CsCl-type GaRh; phonons alone in r²SCAN, at 300 K; mean free path of electrons at 300 K in r2SCAN, with any correction for spin-orbit coupling 13.6 nm; phonon-limited resistivity at 300 K 12.79 μΩ cm
ScCu3Ga2 (P63/mmc); DFT (r2SCAN); formation energy -0.32 eV/atom
Bi(N3)3 (P-1); r²SCAN+rVV10; net magnetic moment 0.00 μB/atom
orthorhombic Cu$_{2}$Pr$_{2}$Sn$_{3}$ (Cmcm, No. 63); DFT (r2SCAN) (remark: 4f moments left out); net magnetic moment 0.00 μB/atom
cubic Be$_{4}$O$_{7}$W (F$\bar{4}$3m, No. 216); r²SCAN, from the elastic constants; longitudinal sound speed of a polycrystal 8.60 km/s; shear sound speed of a polycrystal 4.85 km/s; Debye temperature from the elastic constants 766 K
hexagonal N$_{2}$PoZr$_{2}$ (P6$_{3}$/mmc, No. 194); DFT (r2SCAN); density 8.00 g/cm³; energy above competing phases 53 meV/atom; cohesive energy 6.13 eV/atom; states at Fermi level 0.17 per eV per atom
tetragonal Li$_{2}$Si$_{2}$Y (I4/mmm, No. 139); r²SCAN+rVV10; formation energy -0.53 eV/atom
tetragonal AgCuGeTe$_{4}$Zn (I$\bar{4}$, No. 82); r²SCAN+rVV10; bulk modulus 53 GPa
cubic Al$_{2}$CTa$_{3}$ (P4$_{1}$32, No. 213); DFT (r2SCAN); volume 14.7 Å³/atom
Ni3P (I-4); DFT (r2SCAN); net magnetic moment 0.00 μB/atom
trigonal AsNiO$_{3}$ (P$\bar{3}$1m, No. 162), temperature: 300, grain: 50; Boltzmann equation in r²SCAN+U; mean width of the phonons, as a share of their frequency, at 300 K by the Boltzmann equation in r2SCAN+U 1.36 %; share of the lattice thermal conductivity that is tunnelling between modes at 300 K by the Boltzmann equation in r2SCAN+U 1.26 %
X2-O$_{5}$SiY$_{2}$ (C2/c, No. 15); hybrid DFT (HSE06); theoretical band gap 6.58 eV; vs experiment: optical gap 6.69 eV (8 K)